How well do first-principles methods describe KHC3O2 (P21/c)?

Volume. Calculations give 12.77 Å³/atom with r2SCAN meta-GGA. In the lab it is 12.80 Å³/atom (293 K, diffraction).